formula & symmetry & case & experiment & functional & remark & result \\
\hline
zinc-blende AlP & F-43m & - & band gap = 2.43 eV (zincblende, 300 K, indirect) & GW (G0W0@PBE) & - & calculated band gap 2.39 eV \\
WMoS$_{3}$Se & P3m1 & -1% biaxial strain in the (0001) plane & - & PBE+D3(BJ) & - & hole mass (harmonic mean over directions) 0.792 m_e; energy relative to the unstrained cell 3.145 meV/atom; mean in-plane stress, positive in tension -2.858 GPa \\
CoZnTe2 & P-3m1 & +1.5% uniaxial strain along [11-20] & - & RPBE & - & volume 21.3 Å³ per atom \\
Fe2IrPd3Ni2 & Pmmm & - & - & DFT-LDA & - & volume 12.5 Å³ per atom \\
MgWO$_{4}$ & Cmcm & - & MgWO4 (wolframite, P2/c): highest zone-centre phonon = 916.8 cm⁻¹ (298 K, highest Raman-active mode, Ag; infrared modes not listed, Raman spectroscopy) & SevenNet-0 (machine-learned potential) & without LO-TO splitting & highest zone-center phonon frequency 922 cm⁻¹ \\
InGaSb$_{2}$ & P4/mmm & - & - & PW91 & - & volume 26.2 Å³ per atom \\
LuNbSe$_{4}$ & P$\bar{6}$m2 & +0.5% biaxial strain in the (0001) plane & - & PBE+D3(BJ) & - & density of states within about 0.2 eV of the Fermi level 1.093 states/eV per atom; energy relative to the unstrained cell 0.612 meV/atom; mean in-plane stress, positive in tension 0.607 GPa \\
Fe$_{2}$SeS & P$\bar{6}$m2 & on the lattice of Ti2SeS & - & GGA-PBE & without LO-TO splitting & highest zone-center phonon frequency 223 cm⁻¹ \\
Nb3S4Se2 & - & sheet & - & GGA-PBEsol & - & mean distance to the nearest neighbour 2.479 Å; height between the outermost atoms 3.308 Å; lattice constant a 3.343 Å; lattice constant b 17.36 Å; mean distance from the Nb site to its 6 nearest neighbours 2.503 Å \\
wurtzite GaAs & P63mc & - & GaAs (F-43m): volume = 22.59 Å³/atom (diffraction) & GFN1-xTB (tight binding) & - & volume 24.1 Å³ per atom \\
rhombohedral InSe & - & +3% uniaxial strain along [0001] & - & optB88-vdW & - & energy relative to the unstrained cell 2.177 meV/atom; uniaxial stress, positive in tension 0.711 GPa \\
HgCdSe$_{2}$ & P3m1 & at 2 GPa & - & HSE & - & calculated smallest direct gap 0.272 eV \\
BaCu3O4 & Cmmm & +2.4% shear strain between [100] and [001] & - & DFT-LDA & - & density of states within about 0.2 eV of the Fermi level 0.372 states/eV per atom; energy relative to the unstrained cell 0.577 meV/atom; shear stress 0.513 GPa \\
SnGaP2 & R-3m & at 7.5 GPa & - & GGA-PBE & - & density of states within about 0.2 eV of the Fermi level 0.277 states/eV per atom; mean Fermi velocity 10.02 10⁵ m/s \\
GeSi$_{3}$O$_{8}$ & C2 & -1.5% uniaxial strain along [010], other dimensions held & - & GLLB-SC & - & hole mass (harmonic mean over directions) 3.196 m_e \\
Si$_{5}$Ge$_{3}$ & P$\bar{4}$3m & - & - & PET-OMAD-S (machine-learned potential) & without LO-TO splitting & highest zone-center phonon frequency 461 cm⁻¹ \\